[SCAN] chlorargyrite (AgCl): longitudinal sound speed cl = 3.39 km s⁻¹, shear wave velocity = 1.23 km s⁻¹, TD = 148 K; vs measured: longitudinal speed of sound = 3.132 km/s (rock salt, 293 K, Hill average of single-crystal constants, ultrasonic pulse), transverse speed of sound = 1.206 km/s (rock salt, 300 K, Hill average of single-crystal constants, ultrasonic pulse), Debye temperature = 180 K
[r2SCAN+rVV10] La5 Si3 (space group I4/mcm, tetragonal): volume = 28 Å³ per atom; vs measured: volume = 28.05 Å³/atom (diffraction)
[vdW-DF-cx] wurtzite-derived ZnSiN2: computed bandgap energy = 3.4 eV
[r2SCAN0] AuCu3-type LuPd3: lattice parameter a = 4.041 Å; vs measured: a = 4.036 Å (diffraction)
[vdW-DF2] Ba2 In1 Se5 Y1 (space group Cmc2_1, orthorhombic): volume = 33 Å³ per atom; vs measured: volume = 29.37 Å³/atom (153 K, diffraction)
[revPBE] orthorhombic PdGe: volume = 17 Å³ per atom; vs measured: volume = 15.75 Å³/atom (diffraction)
[r2SCAN+D3] Eu1 Mg2 Sb2 (space group P-3m1, trigonal): volume = 29 Å³ per atom; vs measured: volume = 29.49 Å³/atom (diffraction)
[QSGW with the vertex] Cs3Bi2Br9 (space group P-3m1), on the r2SCAN+rVV10 structure: computed bandgap energy = 4.4 eV; vs measured: optical gap = 2.62 eV (powder, absorption edge)
[HSEsol] perovskite KCuF3 (space group I4/mcm, tetragonal): computed bandgap energy = 4.3 eV
[r2SCAN0] fluorapatite (Ca5(PO4)3F): bulk modulus B = 98 GPa; vs measured: bulk modulus = 94 GPa (fluorapatite, mineral, ultrasonic)
[HSE06+D3] B1 NaCl: C33 = 68.5 GPa, C44 = 13.5 GPa, C66 = 13.5 GPa; vs measured: C44 = 12.8 GPa (B1 rocksalt, 300 K, earlier experiment), C66 = 12.8 GPa (single crystal)
[r2SCANh] Cu1 La3 O2 S3 (space group Pnma, orthorhombic): E_f = -2.7 eV per atom
[DD-RSH-CAM with spin-orbit coupling] Cl1 F6 Na3 Sn2 (space group R-3c, rhombohedral), using the r²SCAN-relaxed structure: computed bandgap energy = 5.8 eV; vs measured: optical gap = 3.88 eV (UV-vis-NIR diffuse reflectance edge)
[PBE] BiTaO4 (space group Pnna): electronic part of the relative permittivity (εel) = 5.76
[PBE] Cu1 K2 Nb1 S4 (space group Fddd, orthorhombic): volume = 28 Å³ per atom; vs measured: volume = 26.50 Å³/atom (diffraction)
[r2SCANh] H2 Pr1 (space group Fm-3m, cubic): volume = 14 Å³ per atom; vs measured: volume = 13.80 Å³/atom (diffraction)
[vdW-DF3-opt2] Fe2SiO4 olivine: site-resolved spin magnetic moment of Fe = 3.36 μ_B; vs measured: ordered moment = 3.88 μB (fayalite, for Fe, 10 K, M1 site, canted, neutron diffraction)
[revPBE+D3] K2Mn(SO4)2·2H2O (space group P-1) (remark: D3 may have made this false): lattice parameter a = 6.587 Å, cell parameter along the b axis = 7.360 Å, length of lattice vector c = 10.742 Å, angle between the b and c axes = 72.72 deg, interaxial angle β = 74.29 deg, γ = 69.95 deg
[RPBE] spinel CuV2S4: computed bandgap energy = 0.0 eV; vs measured: band gap = 0 eV (spinel, a metal, no gap)
[revPBE] rock-salt ThC (space group Fm-3m): volume = 19 Å³ per atom
[r2SCAN with independent particles and G0W0's gap, where absorption reaches 1 per μm] antifluorite Mg2Sn, using the r²SCAN-relaxed structure (remark: by direct transitions alone, 1.68 eV above the indirect gap): computed opt. band gap = 2.12 eV; vs measured: band gap = 0.33 eV (C1)
[r²SCAN] B2 MgAg: C33 = 90.0 GPa, C44 = 54.8 GPa, C66 = 54.8 GPa; vs measured: C44 = 48 GPa (B2, single crystal, 298 K)
[revPBE] Bi2 O2 Se1 (space group I4/mmm, tetragonal): lattice parameter a = 3.950 Å, length of lattice vector c = 12.524 Å; vs measured: a = 3.88, c = 12.16 Å (tetragonal layered)
[HSE06] Mn4Nb2O9 (space group P-3c1): E_f = -2.4 eV per atom
[G0W0@r2SCAN] Bi1 Cd1 Cl1 O2 (space group P2_1/m, monoclinic), r2SCAN+rVV10 optimized structure: computed bandgap energy = 4.7 eV
[revPBE+D3] orthorhombic GeS2: volume = 25 Å³ per atom; vs measured: volume = 24.82 Å³/atom (diffraction)
[r2SCANh] beta-MgMoO4 (space group C2/m, monoclinic): lattice parameter a = 10.266 Å, cell parameter along the b axis = 9.253 Å, length of lattice vector c = 7.022 Å, interaxial angle β = 107.11 deg
[CAM-B3LYP] Hg3 Se4 Tl2 (space group C2/c, monoclinic), r2SCAN+rVV10 optimized structure: computed bandgap energy = 4.2 eV; vs measured: optical gap = 1.57 eV (at an unstated temperature)
[LDA] CoP3 skutterudite: polycrystalline shear modulus G = 128 GPa, effective isotropic Young modulus Y = 309 GPa, ν_iso = 0.205, C11 = 361 GPa, C12 = 81.8 GPa, C13 = 81.8 GPa
[vdW-DF-cx] Mg2Si (space group Fm-3m): bulk modulus B = 54 GPa; vs measured: bulk modulus = 57 GPa
[HSE06] A15 V3Si (space group Pm-3n, cubic): C33 = 312 GPa, C44 = 64.3 GPa, C66 = 64.3 GPa; vs measured: C44 = 80.9 GPa (300 K)
[LC-ωPBE] Th2Se5 (space group Pbcn), on the r2SCAN structure: computed bandgap energy = 5.3 eV